Simulation summary

compound	space group	case	method	remark	result	observed
SnClI	Pnma	-	HSE	-	theoretical Eg^dir 3.158 eV	-
Hf2N2Se	P6_3/mmc	at the lattice parameters of Hf2N2S	rev-vdW-DF2	-	theoretical Eg^dir 1.797 eV	-
Ga3Zr4Hf2O3	P1	-	HSE	-	theoretical Eg 0.00 eV	-
MgBaTe2	Cmcm	-	r²SCAN	-	formation enthalpy -1.54 eV per atom	-
SrYZn2Ga2	P-3m1	-	r²SCAN	without LO-TO splitting	highest phonon wavenumber at q = 0 (without LO–TO splitting) 210 cm^-1	-
HgAg2GeS2Se2	Fmm2	-	HSE	-	theoretical Eg 0.83 eV	-
GeSbO2I	I4mm	-	GW (G0W0@PBEsol)	-	theoretical Eg^dir 2.781 eV	-
HgP2	P-3m1	-	rVV10	without LO-TO splitting	highest phonon wavenumber at q = 0 (without LO–TO splitting) 511 cm^-1	-
Zn4HgTe5	I-4m2	[100], [001] shear strain component = +2.4%	HSE	without LO-TO splitting	highest phonon wavenumber at q = 0 (without LO–TO splitting) 195 cm^-1	-
Cu2AuMg	I-4m2	-	LDA+SOC	doubtful: it includes the strain energy of another functional's geometry	formation enthalpy -0.22 eV per atom	-
CaCo2BP	I4mm	-	r²SCAN	-	basal-plane ρe-ph at room temperature 19.09 micro-ohm cm; c-axis resistivity due to electron-phonon scattering at room temperature 13.83 micro-ohm cm; λe-ph 0.178; electron MFP at room temperature 11.51 nm	-
In2ScN3	P-3m1	-1.5% (0001) biaxial strain	r²SCAN	-	theoretical Eg^dir 1.676 eV	-
AlGa2BN4	P3m1	-	vdW-DF3-opt1	-	CBM effective mass 0.30 m_0	-
Al2Ga3P4Sb	R3m	-	r²SCAN	-	theoretical Eg 0.33 eV	-
GaAl2B2P5	Cm	+4.5% [010] uniaxial strain	GGA-PBEsol	-	volume per atom 16.9 Å^3/atom	-
Hg4CdMg2S7	R3m	+0.5% (0001) biaxial strain	PET-MAD-S 1.6+D3(BJ) (machine-learned potential)	-	minimum optical phonon frequency ω_min at the Γ point (imaginary modes negative) 15.78 cm^-1	-
ZnCo4Mn3	R-3m	-	GGA-PBEsol	-	volume per atom 11.0 Å^3/atom	-
Sn3TeSe5	R3	-1.5% (0001) biaxial strain	rVV10	-	volume per atom 27.8 Å^3/atom	-
CuZr4Mg	P4/mmm	-	GGA-PBEsol	-	intrinsic resistivity at 300 K 62.6 micro-ohm cm	-
TiPtNi2	P4/mmm	-	PET-OMat-S (machine-learned potential)	-	minimum optical phonon frequency ω_min at the Γ point (imaginary modes negative) 149.9 cm^-1	-
CoMo	P4/mmm	-	AM05	-	volume per atom 12.4 Å^3/atom	-
YSr2	R-3m	-	DFT-LDA	-	electronic density of states near the Fermi level (within about 0.2 eV) 2.108 states/eV per atom; avg. Fermi velocity vF 1.502 10⁵ m/s	-
ZnAu2SiS4	I-4	-	HSE	-	mass density 6.209 g/cc; mean nearest-neighbour distance 2.264 angstrom; lattice constant a 5.600 angstrom; c 10.50 angstrom; average distance from the S site to its 4 nearest neighbors 2.385 angstrom	-
MgTaZn2	Fm-3m	-	HSE12	-	theoretical Eg 0.00 eV	-
Zn3BN3	P4/mmm	-	r²SCAN	-	formation enthalpy -0.13 eV per atom	-
La2O2BrI	P4mm	-	r2SCAN+D3(BJ)	-	theoretical Eg 3.90 eV	-
CdP4 (cadmium tetraphosphide)	P2_1/c	-	PET-OMAD-S (machine-learned potential)	-	G_Hill 22.73 GPa; Hill-averaged Young's modulus 60.63 GPa; Poisson's ratio (Hill) 0.334; longitudinal wave speed cL in a polycrystal 4.830 km/s; transverse elastic wave velocity in the polycrystal 2.413 km/s; ΘD (elastic) 296.4 K	-
TiPd7	I4/mmm	+2.4% biaxial strain in the (100) plane	GGA-PBEsol	-	minimum optical phonon frequency ω_min at the Γ point (imaginary modes negative) 92.13 cm^-1	-
c-trizirconium tetranitride	I-43d	+1% (001) biaxial strain	GGA-PBEsol	-	minimum optical phonon frequency ω_min at the Γ point (imaginary modes negative) 133.7 cm^-1	-
Pt3Ba	R-3m	-4.5% [11-20] uniaxial strain	MACE-MPA-0 (machine-learned potential)	-	E_strained − E_unstrained 30.98 meV atom⁻¹; uniaxial normal stress (compression negative) -8.648 GPa	-
CsCl-type RbI	Pm-3m	-	PET-OMAD-S (machine-learned potential)	-	volume per atom 41.2 Å^3/atom	RbI (Fm-3m): volume 49.21 Å³/atom (diffraction)
BiLi5F8	C2/m	-	GGA-PBEsol	doubtful: it relaxed to a cell whose proportions differ from the given one's by over 8%; without LO-TO splitting	highest phonon wavenumber at q = 0 (without LO–TO splitting) 494 cm^-1	-